Simulation summary

Q: What does DFT (PBE) give for a (100) slab of ordered Zr0.5Hf0.5O2 in I-4m2 (8.0 Å thick film)?
A: The specific surface energy is 0.9 J/m^2.

Q: What does DFT (PBE) give for the (11-20) surface of LiCuCl2 in P3m1 (5.8 Å film)?
A: The calculated minimum direct band gap is 2.538 eV.

Q: What does DFT (PBE) give for a neutral Ga interstitial in InGa2AlO6 in R3 (40-atom cell, from the pure elements)?
A: The defect formation energy is 6.1 eV.

Task: estimate the DFT (PBE) result for ordered Ta0.25Nb0.75As0.25P0.75 in Cm.
Answer: unit-cell edge length a 11.98 Å, unit-cell edge length b 3.365 Å, lattice constant c 6.779 Å, density 7.946 g/cm^3, average distance from each atom to its closest neighbor 2.551 Å and interaxial angle β in the conventional cell 106.4 degrees

Q: What does DFT (PBEsol) give for Pb substituting for P (PbP) (site 3 of 3) in ordered Ta0.25Nb0.75P in C2 (1 out of 16)?
A: The substitution energy is 4.7 eV.

Task: estimate the DFT (PBE) result for ordered Mg0.5Zn0.5Sn0.25Ge0.75O3 in R3.
Answer: formation energy -1.8 eV atom⁻¹

Task: estimate the r2SCAN meta-GGA result for N substituting for O (site 3 of 3) in β-Ga2O3 in C2/m (1 in 18).
Answer: substitution energy 4.6 eV

Task: estimate the DFT (PBE) result for a neutral Ga antisite on the Zn site (GaZn) in indium gallium zinc oxide InGaZnO4 in R3m (28-atom cell, chemical potentials of the pure elements) (remark: doubtful: it includes the strain energy of another functional's geometry).
Answer: defect formation energy 0.0 eV

Q: What does SCAN give for O substituting for C (OC) in tantalum tungsten carbide TaWC in P3m1 (1 out of 9)?
A: The density of states N(E) averaged over approximately E_F ± 0.4 eV is 0.379 states/eV per atom.

Q: What does r2SCAN+rVV10 give for a two-dimensional crystal of 2H graphite (C) (4L) (remark: doubtful)?
A: The work function Φ is 4.4 eV.
In experiments on C (graphene, P63/mmc), the work function is 4.34 eV (monolayer, film).

Task: estimate the RPBE result for a (100) slab of cadmium mercury zinc telluride CdHgZnTe3 in Imm2 (6.7 Å thick film).
Answer: calculated minimum direct band gap 1.531 eV

Q: What does DFT (PBEsol) give for In2NSb in R3m?
A: The unit-cell edge length a is 3.883 Å, the lattice constant c is 21.62 Å, the density is 6.448 g/cm^3, the average distance from each atom to its closest neighbor is 2.344 Å and the shortest interatomic distance is 2.155 Å.